First-principles data

At the BEEF-vdW level, the (010) Sn4Ni2Ca3 surface in C2/m (9.1 Å slab) shows a calculated E_gap of 0.0 eV.

According to HSE, Cu2P in Fm-3m has a calculated E_gap of 0.0 eV.

At the r2SCAN+rVV10 level, the (101) scheelite-type lutetium vanadate surface (9.0 Å slab) shows a calculated E_gap of 3.3 eV. When bulk LuVO4 (I41/amd) is measured, the band gap is 3.79 eV (normal-incidence reflectance maximum).

At the HSE level, the (101) surface of Ba3Mg2 in P4/mmm (16.8 Å film) shows a calculated E_gap of 0.0 eV.

According to HSE, a (001) film of GaBr2 (about 10 Å thick, with Cl for the outermost Br) has a calculated E_gap of 4.2 eV.

According to HSE, the (11-20) AlTa2C surface in R3m (4.6 Å slab) has a calculated E_gap of 0.0 eV. When bulk AlTa2C (211 MAX phase, P63/mmc) is measured, the band gap is 0 eV (a metal, no gap).

According to HSE12s, the (0001) Ti6ZrGe4 surface in R-3m (21.1 Å slab) has a calculated E_gap of 0.0 eV.

At the AM05 level, the (100) GaAuMg6 surface in I4/mmm (7.4 Å slab) shows a calculated E_gap of 0.0 eV.

According to r²SCAN, the (10-10) Co3Zr2Hf surface in P-3m1 (11.5 Å slab) has a calculated E_gap of 0.0 eV.

At the HSE level, ordered MgS0.5Te0.5 in R3m shows a calculated E_gap of 2.3 eV.

At the HSE level, the (110) surface of Pb5S3Se2 in I4/mmm (6.0 Å film) shows a calculated E_gap of 2.1 eV.

At the HSE level, a (100)-oriented film of Y2NBi (film thickness ~11 Å, plane indexed on the ordered lattice, Al replacing the outermost Y atoms) shows a calculated E_gap of 0.0 eV.